Computed values

compound, space group, method, remark, result, expt.
orthorhombic ZnNiLi, "Imm2, no. 44", PBEsol, -, E_f -0.14 eV per atom, -
GeCl4, I-43m, HSE06, -, calculated VBM–CBM gap 5.65 eV, -
tetragonal AgTcTi2, "P4/mmm, no. 123", PBEsol with the coupling to phonons, -, Sommerfeld coefficient 15.26 mJ/(mol K²), -
orthorhombic SnHfO4, "Cmmm, no. 65", r²SCAN, -, effective mass of electrons 0.37 mₑ, -
cubic TiPdBa2O6, "Fm-3m, no. 225", HSE06, -, cell volume per atom 12.6 Å3/atom, -
monoclinic SnPbI4, "P2_1/m, no. 11", HSE06, -, calculated minimum vertical gap between the valence and conduction bands 2.09 eV; calculated band gap including spin-orbit coupling 1.69 eV, -
BaAcNi3As3O, P4/nmm, r²SCAN, -, calculated density 7.38 g/cm^3; signed distance to the hull of all other phases (positive above) -22 meV/atom; cohesive energy of the solid 4.75 eV per atom; D(EF) 0.56 per eV per atom, -
orthorhombic TlK2Cl3, "Cmmm, no. 65", r²SCAN, -, cell volume per atom 30.4 Å3/atom, -
rhombohedral ScNa2H4, "R-3m, no. 166", r²SCAN+rVV10, -, magnetic moment 0.00 μB per atom, -
Cs3GaWO6, Cmc21, r²SCAN, -, E_f -2.21 eV per atom, -
Heusler InAg2Li, -, "phonons alone in r²SCAN, at 300 K", -, r2SCAN electron mean free path at room temperature 13.1 nm, -
Li7VN4, P42/nmc, r²SCAN, -, cell volume per atom 9.1 Å3/atom, volume 9.29 Å³/atom (diffraction)
tetragonal RuLaBH, "P4/nmm, no. 129", PBEsol, -, electron-phonon resistivity at 300 K 144.4 micro-ohm cm, -
orthorhombic RuSc3C4, "Immm, no. 71", LDA, -, magnetic moment 0.00 μB per atom, -
cubic AlPt2Tm, "Fm-3m, no. 225", r²SCAN, -, E_f -1.14 eV per atom, -
trigonal Pd3P2S8, "P-3m1, no. 164", r²SCAN+rVV10, without LO-TO splitting, highest phonon wavenumber at q = 0 (without LO–TO splitting) 717 cm⁻¹, highest zone-centre phonon 720 cm⁻¹ (Raman)
orthorhombic NiCa2LiN2, "Pmmm, no. 47", r²SCAN, -, E_f -0.78 eV per atom, -
monoclinic Sn4Mo3Y2, "P2_1/c, no. 14", "r²SCAN, for the best-conducting or the mean polarisation", above a zero of ε1 at 0.11 eV that is too damped to count, energy ħω_pl of the lowest plasma resonance (highest-conductivity or mean polarisation) 16.64 eV, -
NbC2O4, Cm, r²SCAN+rVV10, -, calculated density 2.94 g/cm^3; signed distance to the hull of all other phases (positive above) 283 meV/atom; cohesive energy of the solid 6.43 eV per atom, -
tetragonal YTe5, "P4/nmm, no. 129", "r²SCAN+rVV10, for the best-conducting or the mean polarisation", -, energy ħω_pl of the lowest plasma resonance (highest-conductivity or mean polarisation) 17.05 eV, -
tetragonal Pd7Mo5Mg8, "P4/mmm, no. 123", PBEsol, -, calculated density 7.58 g/cm^3; D(EF) 0.52 per eV per atom, -
cubic MnBa2NaH6, "Fm-3m, no. 225", r²SCAN, the magnetic order is undecided, magnetic moment 0.40 μB per atom, -
monoclinic AlNSCl3, "C2/m, no. 12", HSE06+D3, -, calculated VBM–CBM gap 3.10 eV, -
HfS2, R-3m, r²SCAN+rVV10, -, magnetic moment 0.00 μB per atom, -